Be2AlGaSi2N6 (space group P1) by DFT-HSE06 → volume per atom 9.1 Å³ per atom
Ti3VFe4 (space group P4/mmm) by MACE-MPA-0 (machine-learned potential) → volume per atom 12.7 Å³ per atom
NaGeBiTe3 (space group P3m1) by DFT-PBEsol → volume per atom 30.0 Å³ per atom
Nb4Ru4C3N (space group I4mm) by DFT-r2SCAN → volume per atom 12.2 Å³ per atom
paratellurite (tellurium dioxide) by DFT-HSE06 → volume per atom 15.4 Å³ per atom; vs experiment: volume 14.66 Å³/atom (diffraction)
Ac2Cu2O2SeS (space group Imma) by DFT-r2SCAN → volume per atom 18.8 Å³ per atom
potassium lanthanum sulfide (space group R-3m) by r2SCAN+D3(BJ)-ATM → volume per atom 28.7 Å³ per atom; vs experiment: volume 28.79 Å³/atom (300 K, diffraction)
Cs3K2RbS6 (space group Imm2) by DFT-PBEsol → volume per atom 37.6 Å³ per atom